Calculated properties

| Crystal | Symmetry | Case | expt. | Method | Remark | Result |
|---|---|---|---|---|---|---|
| orthorhombic Sc3Ir2Ag | Cmmm | - | - | DFT-LDA | - | calculated energy band gap 0.00 eV |
| Sn3Pb5O12 | P1 | - | - | MACE-MPA-0 (machine-learned potential) | - | polycrystalline transverse sound velocity 2.046 km/s; elastic-constant Debye temperature TD 271.7 K |
| NbAu2 | P6/mmm | at 12 GPa | - | r2SCAN meta-GGA | without LO-TO splitting | highest Γ-point phonon frequency 192 cm⁻¹ |
| orthorhombic SrHfO3 | Cmcm | -1.5% (001) biaxial strain | - | r2SCAN meta-GGA | - | lowest optical phonon frequency at Γ (imaginary shown as negative) 65.46 cm⁻¹; ε∞ (isotropic average) 4.059; n∞ (orientational average) 2.015 |
| B19 VPt | Pmma | ε_[010] = +0.8%, uniaxial | - | MEAM (force field) | - | lowest optical phonon frequency at Γ (imaginary shown as negative) 85.57 cm⁻¹ |
| orthorhombic Ca2Y2AgAuTe6 | Amm2 | (001) plane strained biaxially by +2%, remaining dimensions unchanged | - | PET-OMat-S+D3(BJ) (machine-learned potential) | - | strain energy 6.574 meV/atom; mean in-plane stress σ∥ (positive = tensile) 1.792 GPa |
| α-Zr2N2S | - | - | volume 14.43 Å³/atom (diffraction) | DFT-LDA | - | atomic volume 14.0 Å3/atom |
| In4NP3 | Amm2 | - | - | PET-MAD-S 1.6 (machine-learned potential) | - | enthalpy of formation -0.20 eV/atom |